Simulation summary

With PW91, we obtain for tetragonal TiVC2 (titanium vanadium carbide) (#123) a density of states within about 0.2 eV of the Fermi energy of 0.442 states/eV per atom and an average Fermi velocity of 4.165 10⁵ m/s. With DFT-PBE, we obtain for tetragonal K6BiAs (potassium bismuth arsenide) (#123) a ΔE_f of -0.31 eV per atom. Calculations on rhombohedral GaAlN2 (gallium aluminum nitride) (#160) with PBE+D3(BJ) yield a ΔE_f of -1.01 eV per atom. With DFT-PBEsol, we obtain for monoclinic Ga3AlO6 (gallium aluminum oxide) (#8) (uniaxially strained by -1% along [010]) an electron effective mass of 0.28 m_0. With PW91, we obtain for rhombohedral InGaN2 (indium gallium nitride) (#166) a V/N of 11.3 Å³ per atom. Calculations on rhombohedral YSc5In2N8 (yttrium scandium indium nitride) (#160) with DFT-r2SCAN yield a ΔE_f of -1.56 eV per atom. Calculations on GaAl2N2Sb (P3m1) with DFT (LDA) yield a V/N of 15.0 Å³ per atom. Calculations on rhombohedral MnTiO3 (manganese titanium oxide) (#161) with DFT-PBE yield a directionally averaged hole effective mass (harmonic mean) of 4.495 m_0 and a largest local spin magnetic moment μ_spin of 4.267 μ_B. Experimentally, it has an ordered moment of 3.9 μB (for Mn, 2 K, neutron diffraction). Calculations on tetragonal GaAgKCsCl6 (#131) with PET-OMat-S (machine-learned potential) (remark: without LO-TO splitting) yield a top zone-centre optical mode of 271 cm-1. Calculations on hexagonal CdSe (cadmium selenide) (#194) with DFT (LDA) yield a ΔE_f of -0.38 eV per atom. As measured, CdSe (α, P63mc) has a formation enthalpy of -141.9 kJ/mol (298.15 K, from vapour pressure at 813-1013 K, Knudsen effusion). Calculations on 2H-WSe2 with PBE0 yield a calculated bandgap energy of 2.16 eV. Experiment gives WSe2 (P63/mmc) a band gap of 1.23 eV. With PET-MAD-S 1.6 (machine-learned potential), we obtain for triclinic AlGaB2N4 (#1) (P1 configuration, 58% heteroatomic pairs) a G_VRH of 104.8 GPa, an E_Hill of 269.4 GPa, an ω_max(Γ) of the simulation cell of 1263 cm-1 and a total energy with respect to the Cm configuration with 54% unlike-atom pairs of -70.40 meV atom⁻¹.